Simulation summary

An ultrathin sheet of WMoS₄ (+6% in-plane uniaxial strain perpendicular to the shortest lattice vector, other dimensions fixed) was studied in GGA-PBEsol (remark: without LO-TO splitting), where its highest-frequency Γ mode without LO–TO splitting equals 444 1/cm.
Bh CoPt was studied in GGA-PBEsol (remark: without LO-TO splitting), where its highest-frequency Γ mode without LO–TO splitting equals 258 1/cm.
When SnO2 (rutile, P42/mnm) is measured, the highest zone-centre phonon is 782 cm⁻¹ (single crystal, B2g, Raman active). Within rigid-ion Morse (force field), fluorite-type stannic oxide (Fm-3m) (remark: without LO-TO splitting) is found to have a highest-frequency Γ mode without LO–TO splitting of 660 1/cm.
rhombohedral LiAgBi₂O₆ (R32) was studied in MACE-MPA-0 (machine-learned potential) (remark: without LO-TO splitting), where its highest-frequency Γ mode without LO–TO splitting equals 544 1/cm.
hexagonal MgHfSi (P6₃/mmc) was studied in PET-MAD-S 1.6 (machine-learned potential) (remark: without LO-TO splitting), where its highest-frequency Γ mode without LO–TO splitting equals 390 1/cm.
RhNi2 (P-3m1) was studied in PET-OMat-S (machine-learned potential) (remark: without LO-TO splitting), where its highest-frequency Γ mode without LO–TO splitting equals 263 1/cm.
Within Stillinger-Weber (force field), tetragonal CdHgTe₂ (P-4m2) (2 GPa) (remark: without LO-TO splitting) is found to have a highest-frequency Γ mode without LO–TO splitting of 202 1/cm.
Within GFN1-xTB (tight binding), CSi3 (P3m1) (remark: without LO-TO splitting) is found to have a highest-frequency Γ mode without LO–TO splitting of 631 1/cm.
PtS (P42/mmc) (-2% biaxial strain in the (001) plane) was studied in GGA-PBEsol (remark: without LO-TO splitting), where its highest-frequency Γ mode without LO–TO splitting equals 479 1/cm.
Within SevenNet-0 (machine-learned potential), CaPbZr2O6 (Amm2) (remark: without LO-TO splitting) is found to have a highest-frequency Γ mode without LO–TO splitting of 742 1/cm.
orthorhombic In₃GaSe₄ (Cmmm) was studied in r²SCAN (remark: without LO-TO splitting), where its highest-frequency Γ mode without LO–TO splitting equals 147 1/cm.
Within PET-MAD-S 1.6 (machine-learned potential), trigonal MoSiC₂ (P3m1) (remark: without LO-TO splitting) is found to have a highest-frequency Γ mode without LO–TO splitting of 820 1/cm.
When BaTiO3 (tetragonal perovskite, P4mm) is measured, the highest zone-centre phonon is 520 cm⁻¹ (powder, 300 K, Raman spectroscopy). cubic BaTiO3 (Pm-3m) was studied in GGA-PBEsol (remark: without LO-TO splitting), where its highest-frequency Γ mode without LO–TO splitting equals 464 1/cm.
An ultrathin sheet of molybdenum diselenide was studied in PET-OMAD-S (machine-learned potential) (remark: without LO-TO splitting), where its highest-frequency Γ mode without LO–TO splitting equals 357 1/cm.
Within GGA-PBEsol, MgZnO2 (R-3m) (+2.4% biaxial strain in the (0001) plane, other dimensions held) (remark: without LO-TO splitting) is found to have a highest-frequency Γ mode without LO–TO splitting of 504 1/cm.
Within SevenNet-l3i5+D3(BJ) (machine-learned potential), monoclinic HfSnS₄ (P2/m) (biaxial ε∥ = -1.5%, (100) plane) (remark: without LO-TO splitting) is found to have a highest-frequency Γ mode without LO–TO splitting of 334 1/cm.
Within r²SCAN, CdPbS2 (P-4m2) (on the lattice of CdHgS2) (remark: without LO-TO splitting) is found to have a highest-frequency Γ mode without LO–TO splitting of 315 1/cm.
rhombohedral Al₂AsSb (R3m) (biaxial ε∥ = +0.8%, (10-10) plane) was studied in GGA-PBEsol (remark: without LO-TO splitting), where its highest-frequency Γ mode without LO–TO splitting equals 350 1/cm.
rhombohedral Hg₅Se₂Te₃ (R3m) (biaxial ε∥ = +3%, (001) plane) was studied in GGA-PBE (remark: without LO-TO splitting), where its highest-frequency Γ mode without LO–TO splitting equals 150 1/cm.
When unstrained LiC (Immm) is measured, the highest zone-centre phonon is 1872 cm⁻¹ (powder, Raman at room temperature). Within GGA-PBE, orthorhombic LiC (Immm) (biaxial ε∥ = -2%, (001) plane) (remark: without LO-TO splitting) is found to have a highest-frequency Γ mode without LO–TO splitting of 1898 1/cm.
Within PBE+D3(BJ), tetragonal CdTeMoO₆ (P-42₁m) (remark: without LO-TO splitting) is found to have a highest-frequency Γ mode without LO–TO splitting of 930 1/cm.
An ultrathin sheet of Al₂SeS (isotropic in-plane strain of -1%) was studied in MACE-MPA-0 (machine-learned potential) (remark: without LO-TO splitting), where its highest-frequency Γ mode without LO–TO splitting equals 428 1/cm.
Within SevenNet-0 (machine-learned potential), cubic HgInAl (F-43m) (remark: without LO-TO splitting) is found to have a highest-frequency Γ mode without LO–TO splitting of 115 1/cm.
orthorhombic LiLaPbP₂ (Pmmm) was studied in PET-MAD-S 1.6 (machine-learned potential) (remark: without LO-TO splitting), where its highest-frequency Γ mode without LO–TO splitting equals 332 1/cm.
Within rev-vdW-DF2, rhombohedral ReSSe (R3m) (remark: without LO-TO splitting) is found to have a highest-frequency Γ mode without LO–TO splitting of 360 1/cm.
Within GGA-PBEsol, CuPt-ordered InGaSb₂ (remark: without LO-TO splitting) is found to have a highest-frequency Γ mode without LO–TO splitting of 206 1/cm.
Within PET-OMAD-S (machine-learned potential), trigonal Hg₂ZnCd₃SSe₅ (P3m1) (remark: without LO-TO splitting) is found to have a highest-frequency Γ mode without LO–TO splitting of 278 1/cm.
In the lab, Ag2O (Pn-3m) shows a highest zone-centre phonon of 540 cm⁻¹ (powder, 300 K, far-infrared absorption). cubic silver(I) oxide (Pn-3m) was studied in GGA-PBE (remark: without LO-TO splitting), where its highest-frequency Γ mode without LO–TO splitting equals 515 1/cm.
C15 MgZn₂ (Fd-3m) was studied in GGA-PBEsol (remark: without LO-TO splitting), where its highest-frequency Γ mode without LO–TO splitting equals 281 1/cm.
Within PET-MAD-S 1.6 (machine-learned potential), tetragonal Zr₃TiN₄ (P4/mmm) (biaxial ε∥ = -0.75%, (001) plane) (remark: without LO-TO splitting) is found to have a highest-frequency Γ mode without LO–TO splitting of 581 1/cm.
Within r²SCAN, orthorhombic AlW (Cmmm) (fixed TiW cell) (remark: without LO-TO splitting) is found to have a highest-frequency Γ mode without LO–TO splitting of 328 1/cm.
orthorhombic ScZrTaV (Pmm2) was studied in GGA-PBEsol (remark: without LO-TO splitting), where its highest-frequency Γ mode without LO–TO splitting equals 262 1/cm.